DFT results

HSE06 predicts that the AgZnPS4(100) surface (I-4) (5.7 Å thick film) has a computed lowest direct bandgap of 3.667 eV. When bulk AgZnPS4 (Pna21) is measured, the band gap is 2.76 eV (powder, optical gap).